PET-OMat-S (machine-learned potential) predicts that ScTiRu in P-62m has a lowest Γ-point phonon frequency excluding acoustic modes (imaginary reported as negative) of 102.6 1/cm.
r2SCAN gives X2-Y2SiO5 in C2/c (biaxial ε∥ = +1%, (010) plane) an effective mass of electrons of 0.59 m0.
r2SCAN predicts that SrLaAg2Si2 in Pmma has a ρ of 5.664 g/cm3, an average distance from each atom to its closest neighbor of 2.791 Å, a cell parameter a of 8.720 Å, a lattice parameter b of 4.398 Å, a unit-cell parameter c of 7.621 Å and a ⟨dNN⟩ (Ag site, 3-fold coordination) of 2.540 Å.
GFN1-xTB (tight binding) gives Si13C in Imm2 (at 15 GPa) a calculated energy band gap of 0.00 eV.
SCAN gives AlB2-type YSi2 a DOS near EF (about ±0.2 eV) of 0.552 states/eV per atom and an average vF of 7.382 10⁵ m/s.
r2SCAN gives Sr2CuSb in Fm-3m (same cell size and shape as Sr2AuSb) (remark: doubtful) an elastic modulus C11 of 62.74 GPa, an elastic modulus C12 of 2.47 GPa, a Poisson's ratio (Voigt–Reuss–Hill average) of 0.132 and a polycrystalline longitudinal sound velocity of 3.264 km/s.
GW (G₀W₀@PBEsol) gives Hf2NbMo3 in R-3m (biaxial ε∥ = +2%, (0001) plane) a DOS near EF (about ±0.2 eV) of 0.519 states/eV per atom.
r2SCAN predicts that CsTiS2 in R3m has a B0 of 46 GPa.
PBEsol predicts that Ca3HfCrO7 in I4mm has a DOS near EF (about ±0.4 eV) of 0.273 states/eV per atom, a spin polarization near EF of 98.78 % and a maximum atom-resolved spin moment of 1.815 Bohr magnetons.
LDA predicts that IrCu11 in P-62m (+3% biaxial strain in (11-20), no Poisson relaxation) has a DOS near EF (about ±0.4 eV) of 0.435 states/eV per atom.
PBEsol gives RbAmO2F2 in R-3m (biaxial ε∥ = +0.75%, (11-20) plane) a maximum atom-resolved spin moment of 3.398 Bohr magnetons, a strain-induced change in total energy of 0.442 meV/atom and a mean biaxial stress (tension positive) of 0.541 GPa.
PBEsol gives BaHgAsF in P4/nmm an atomic volume of 22.5 Å^3/atom.
r2SCAN gives GdGa2 in P6/mmm (+1% strain applied along the [1-100] axis) an atomic volume of 21.4 Å^3/atom. Measurements on unstrained GdGa2 (P6/mmm) find a volume of 21.30 Å³/atom (diffraction).
r2SCAN predicts that fergusonite LaNbO4 (+0.75% shear, axes [100] and [010]) has a calculated energy band gap of 4.32 eV. As measured, LaNbO4 (C2/c) has an optical gap of 4.35 eV (from a fit that allows for excitons, at an unstated temperature, by diffuse reflectance, on a powder).
r2SCAN gives Cs3WO8 in I-42m a heat of formation of -1.27 eV/atom.
PBEsol predicts that Lu2ZnNi2 in Immm (-1.5% strain applied along the [100] axis) has an atomic volume of 16.7 Å^3/atom.